Experiment gives unstrained ZnSe (F-43m) a volume of 22.76 Å³/atom (diffraction). PW91 gives zincblende ZnSe (F4̄3m) (under biaxial strain of +1.5% in the (001) plane) a volume of 23.9 Å3/atom.

PET-OMat-S (machine-learned potential) gives tetragonal IrPtNiAl₃ (P4mm) a bulk modulus K of 186 GPa.